KLi$_3$I$_4$ (space group Pm$\bar{3}$m, #221) by DFT-PBEsol -> m$_e$* 0.31 m0
LiZnN (space group F-43m), -1.5% biaxial strain in the (111) plane by DFT (LDA) -> strain-induced change in total energy 3.909 meV/atom, ⟨σ$_∥$⟩ (tension positive) -4.586 GPa
GaAlN$_2$ (space group P4/mmm, #123), external pressure of 10 GPa by DFT-PBEsol -> mean atomic volume 8.6 Å3/atom
cubic boron arsenide, external pressure of 7.5 GPa by GW (G0W0@PBE) -> calculated band gap 1.73 eV; vs measured: BAs (cubic (zinc blende), F-43m) at ambient pressure: band gap 1.82 eV (single crystal, 300 K, UV-visible absorption)
LaYO3 (space group P-6m2) by PET-OMAD-S (machine-learned potential) (remark: without LO-TO splitting) -> highest optical phonon frequency at Γ 594 cm-1
AgAl3 (space group P-3m1) by DFT (r2SCAN) -> intrinsic resistivity at 300 K 5.3 uOhm cm
silicon carbide (space group P3m1, #156), ε$_{biax}$ = +0.75% in the (0001) plane by DFT-PBEsol -> a-axis length 3.104 Å, unit-cell parameter c 7.819 Å, ρ$_{calc}$ 3.062 g/cm3, nearest-neighbor distance averaged over all atoms 1.800 Å, shortest center-to-vertex distance in the C coordination polyhedron 1.608 Å, distance from carbon to the furthest atom in its first coordination sphere 1.900 Å; vs measured: unstrained SiC (6H, P63mc): density 3.22 g/cm³ (ceramic, 298 K, hot-pressed SiC-N grade, minor sintering additives, about 0.6 wt% O)
CaGaSnH (space group P3m1) by DFT-PBEsol -> c$_{33}$ 58.22 GPa, c$_{44}$ 30.13 GPa, VRH Poisson's ratio 0.215, v$_L$ (polycrystal) 4.324 km/s, speed of sound (shear waves, polycrystal) 2.604 km/s, θ$_D$ from the mean sound velocity 318.2 K